Simulation summary

As1 B3 Ga3 N5 [P3m1], at 2 GPa | r2SCAN+rVV10 | lattice constant a 2.796 Å | lattice constant c 17.53 Å | density 5.409 g/cm³ | mean distance to the nearest neighbour 1.715 Å | shortest distance from As to its first shell of neighbours 2.434 Å | longest distance from As to its first shell of neighbours 2.434 Å
Ge1 Ir3 Pt1 Si3 [Pm], +1.6% uniaxial strain along [010] | MACE-MPA-0 (machine-learned potential) | energy relative to the unstrained cell 1.540 meV/atom | uniaxial stress, positive in tension 2.070 GPa
Ga2 In2 N1 Sb3 [R3m] | DFT-PBE | density 5.426 g/cm³ | mean distance to the nearest neighbour 2.520 Å | lattice constant a 4.304 Å | lattice constant c 42.83 Å | mean distance from the N site to its 4 nearest neighbours 2.372 Å
H4 Ti1 Zr1 [C2/m], -3% biaxial strain in the (001) plane | MACE-MPA-0 (machine-learned potential) | volume 8.1 Å³/atom
Ba2 O6 Pb1 Zr1 [P4/mmm] | DFT-PBEsol | calculated smallest direct gap 0.948 eV
wurtzite AlN [P6$_3$mc], -1% uniaxial strain along [0001] | DFT-PBE (remark: without LO-TO splitting) | highest zone-center phonon frequency 714 cm-1; vs observed: AlN (F-43m): highest zone-centre phonon 646 cm⁻¹ (film, infrared spectroscopic ellipsometry)
δ-WN, -0.5% biaxial strain in the (11-20) plane | revPBE | density of states within about 0.2 eV of the Fermi level 0.522 states/eV per atom | mean Fermi velocity 6.923 10⁵ m/s | energy relative to the unstrained cell 1.173 meV/atom | mean in-plane stress, positive in tension -3.740 GPa
Bi1 Fe2 O6 Ti1 [R3] | DFT-PBEsol (remark: not the ground state) | lattice constant a 5.292 Å | lattice constant c 14.19 Å | density 6.728 g/cm³ | mean distance to the nearest neighbour 1.977 Å | shortest distance from Fe to its first shell of neighbours 1.944 Å
Al1 N6 Sc5 [C2/m] | DFT-PBEsol (remark: doubtful: the gap is so narrow that the bands may be crossed or inverted) | calculated smallest direct gap 0.340 eV
Cu3 Na1 O2 [R$\bar{3}$m], at 10 GPa | PBEsol+D3(BJ) | mean electronic relative permittivity 6.618
Ge1 Si1 [P3m1], +0.75% biaxial strain in the (0001) plane | Tersoff (force field) | energy relative to the unstrained cell 1.483 meV/atom | mean in-plane stress, positive in tension 1.472 GPa
beta-Si$_3$N$_4$ [P6$_3$/m] | MACE-MPA-0 (machine-learned potential) (remark: without LO-TO splitting) | highest zone-center phonon frequency 976 cm-1; vs observed: highest zone-centre phonon 1047 cm⁻¹ (Raman)
Ca1 O6 Sr1 Zr2 [P4/mmm] | PW91 (remark: doubtful: it includes the strain energy of another functional's geometry) | formation energy -3.30 eV/atom
WS2 [P63/mmc], -1.2% biaxial strain in the (0001) plane | PET-MAD-S 1.6+D3(BJ) (machine-learned potential) | energy relative to the unstrained cell 5.355 meV/atom | mean in-plane stress, positive in tension -4.024 GPa
Ag1 Al1 [P$\bar{6}$m2], -1% biaxial strain in the (0001) plane | PBE+SOC | calculated band gap 0.00 eV
zinc-blende SiC, +0.5% biaxial strain in the (001) plane | PBEsol+D3 (remark: without LO-TO splitting) | highest zone-center phonon frequency 808 cm-1; vs observed: unstrained SiC (3C (zinc blende), F-43m): highest zone-centre phonon 797.5 cm⁻¹ (292 K, FTIR reflectance)
S1 Se1 Sn1 [P6$_3$mc], +1.5% biaxial strain in the (0001) plane, other dimensions held | GW (G0W0 from PBE) | calculated band gap 1.21 eV; vs observed: S1 Se1 Sn1 (alloy, P-3m1): band gap 1.59 eV (nanostructure, diffuse reflectance)
cubic LaAlO3 [Pm-3m], +0.75% biaxial strain in the (001) plane | PET-OMAD-S (machine-learned potential) | energy relative to the unstrained cell 1.370 meV/atom | mean in-plane stress, positive in tension 2.699 GPa
Bi2 Sn1 Te4, 2D sheet | MACE-MPA-0 (machine-learned potential) (remark: without LO-TO splitting) | highest zone-center phonon frequency 159 cm-1
C1 Mo4 N5 Ta2 [P3m1], -1% biaxial strain in the (0001) plane | DFT-PBE | volume 10.3 Å³/atom
α-Ga$_2$O$_3$ | DFT-PBE (remark: doubtful: it includes the strain energy of another functional's geometry) | formation energy -1.78 eV/atom; vs observed: Ga2O3 (C2/m): formation enthalpy -1083.5 kJ/mol, or -2.2459 eV/atom (298 K)
Ag2 Li1 [P2/m], +1% uniaxial strain along [010] | DFT (LDA) | density of states within about 0.2 eV of the Fermi level 0.253 states/eV per atom | energy relative to the unstrained cell 0.254 meV/atom | uniaxial stress, positive in tension 0.604 GPa
Nb1 Sb1 Te5 [Pm] | DFT-PBE (remark: doubtful) | mean electron effective mass 4.43 m_e
Co1 Ru7 [Im$\bar{3}$m] | DFT-PBEsol (remark: doubtful) | lattice constant a 5.977 Å | density 11.92 g/cm³ | mean distance to the nearest neighbour 2.588 Å
BaSrHf2O6 [Amm2] | PW91 (remark: doubtful) | hole mass (harmonic mean over directions) 1.207 m_e
Eu1 Mn1 Si1 [Pnma] | PBE+U | volume 22.9 Å³/atom
Ga1 In1 O3 [R$\bar{3}$], -2.4% uniaxial strain along [1-100], other dimensions held | DFT-PBE | energy relative to the unstrained cell 7.504 meV/atom
rock-salt HfN [Fm-3m] | revPBE | density of states within about 0.2 eV of the Fermi level 0.317 states/eV per atom | mean Fermi velocity 10.51 10⁵ m/s
Ag3 Al5 [P4/mmm], +1% biaxial strain in the (001) plane | DFT-r2SCAN | density of states within about 0.2 eV of the Fermi level 0.326 states/eV per atom | energy relative to the unstrained cell 2.086 meV/atom | mean in-plane stress, positive in tension 1.972 GPa
O8 Ti1 Zr3 [I$\bar{4}$2m], -1% biaxial strain in the (001) plane | DFT-PBE | strain normal to the (001) plane 0.670 %
Al1 C2 Ge1 Ti4 [P$\bar{6}$m2] | DFT-PBE | volume 13.7 Å³/atom
Cu3TaSe3S [R3m], +1.5% biaxial strain in the (11-20) plane | DFT-PBEsol | lattice constant c 9.948 Å | density 6.066 g/cm³ | mean distance to the nearest neighbour 2.357 Å | shortest distance from S to its first shell of neighbours 2.303 Å | longest distance from S to its first shell of neighbours 2.315 Å